DFT results

We ran PET-OMAD-S (machine-learned potential) on YScAlN3 in P3m1 (-2.4% uniaxial strain along [1-100]) and found that its cell volume per atom is 11.1 A^3/atom.
We ran SevenNet-l3i5+D3(BJ) (machine-learned potential) on ferroelectric LiNbO3 (starting from the R3c structure) and found that its cell volume per atom is 10.8 A^3/atom. As measured, it has a volume of 10.62 Å³/atom (diffraction).
We ran DFT-PBEsol on trigonal SnZn2Se2Te in P-3m1 and found that its cell volume per atom is 22.2 A^3/atom.
We ran rev-vdW-DF2 on β-BiI and found that its cell volume per atom is 40.5 A^3/atom. Experimentally, it has a volume of 39.78 Å³/atom (diffraction).
We ran DFT-PBEsol on tetragonal Hf4Sn2SiGeO16 in P-4m2 (uniaxial strain ε = -3% along [100]) (remark: doubtful: the cells may differ in a second way, such as a distortion that only some of them made, so their differences needn't come from the stated change) and found that its cell volume per atom is 12.0 A^3/atom.
When orthorhombic SnGe2SiO8 in Pmmm is calculated with rigid-ion Morse (force field), the cell volume per atom is 9.8 A^3/atom.
We ran DFT-PBE on trigonal Ga2AlSb3 in P3m1 (biaxially strained by -0.8% in the (0001) plane) and found that its cell volume per atom is 29.7 A^3/atom.
We ran PET-MAD-S 1.6 (machine-learned potential) on monoclinic Ga5AlP6 in Cm (uniaxial strain ε = -3% along [010]) and found that its cell volume per atom is 19.9 A^3/atom.
We ran PET-OMAD-S (machine-learned potential) on Cs3LuBr6 in Fm-3m and found that its cell volume per atom is 43.6 A^3/atom.
When rhombohedral ordered Ge0.3Si0.7 in R3m (under 6 GPa) is calculated with DFT-PBE, the cell volume per atom is 20.1 A^3/atom.
When orthorhombic Hf2VNbO8 in Pmm2 is calculated with PET-OMat-S (machine-learned potential), the cell volume per atom is 10.9 A^3/atom.
We ran AM05 on cubic PtIn2 in Fm-3m and found that its cell volume per atom is 21.5 A^3/atom. In experiments on it, the volume is 21.37 Å³/atom (diffraction).
We ran EAM (force field) on γ-TiCu (uniaxial strain ε = +0.8% along [100]) and found that its cell volume per atom is 14.9 A^3/atom. As measured, unstrained TiCu (P4/nmm) has a volume of 14.22 Å³/atom (diffraction).
We ran DFT (LDA) on GaAlBi2 in P-4m2 and found that its cell volume per atom is 30.7 A^3/atom.
When triclinic Hf2ZrSn3N8 in P1 is calculated with DFT-PBEsol, the cell volume per atom is 15.2 A^3/atom.
We ran DFT-PBEsol on tetragonal Ta2O5 in I4/mmm and found that its cell volume per atom is 18.9 A^3/atom. In experiments on Ta2O5 (Pmmm), the volume is 12.73 Å³/atom (diffraction).
We ran DFT-PBE on NdCo12B6 in R-3m and found that its cell volume per atom is 10.0 A^3/atom.
When orthorhombic SrRuO3 in Imma (biaxially strained by +1.5% in the (001) plane) is calculated with DFT-PBEsol, the cell volume per atom is 12.1 A^3/atom. Experiment gives unstrained SrRuO3 (Pnma) a volume of 12.08 Å³/atom (diffraction).
When orthorhombic Ta3CB2 in Amm2 is calculated with PET-OMAD-S (machine-learned potential), the cell volume per atom is 11.8 A^3/atom.
We ran DFT-PBE on tetragonal Sr2RuHfO6 in I4/m and found that its cell volume per atom is 13.1 A^3/atom.
We ran DFT-PBE on zinc-blende MgSe and found that its cell volume per atom is 26.9 A^3/atom.
We ran DFT-PBEsol on orthorhombic ZnIn2Se4 in Ama2 and found that its cell volume per atom is 26.6 A^3/atom. Experiment gives ZnIn2Se4 (I-4) a volume of 26.60 Å³/atom (diffraction).
We ran MACE-MPA-0 (machine-learned potential) on cubic Co2NiSn in F-43m and found that its cell volume per atom is 13.1 A^3/atom.
When trigonal In3Ga5Se6S2 in P3m1 (biaxially strained by -1% in the (0001) plane) is calculated with PET-OMAD-S+D3(BJ) (machine-learned potential), the cell volume per atom is 23.5 A^3/atom.
When cubic ordered AlSb0.25As0.75 in P-43m is calculated with BLYP, the cell volume per atom is 26.2 A^3/atom.
When cubic Sr2FeI6 in Fm-3m is calculated with SevenNet-l3i5 (machine-learned potential), the cell volume per atom is 35.2 A^3/atom.
We ran DFT (LDA) on hexagonal MnTe in P63/mmc (under 16 GPa) (remark: doubtful) and found that its cell volume per atom is 15.3 A^3/atom. In the lab, MnTe (Fm-3m) at ambient pressure shows a volume of 26.73 Å³/atom (diffraction).
When hexagonal CdIn2GeO6 in P-6m2 is calculated with DFT-r2SCAN, the cell volume per atom is 13.0 A^3/atom.
When β-LiAl in Fd-3m (+1% biaxial strain in the (111) plane) is calculated with DFT-PBE, the cell volume per atom is 16.4 A^3/atom.
When brookite (TiO2) (uniaxial strain ε = +1.5% along [010]) is calculated with DFT-PBE, the cell volume per atom is 11.1 A^3/atom. In experiments on unstrained TiO2 (Pbca), the volume is 10.72 Å³/atom (diffraction).
We ran DFT-r2SCAN on KSrZrNbO6 in F-43m and found that its cell volume per atom is 13.6 A^3/atom.
We ran DFT (LDA) on orthorhombic In4TeSe2S in Fmm2 and found that its cell volume per atom is 26.1 A^3/atom.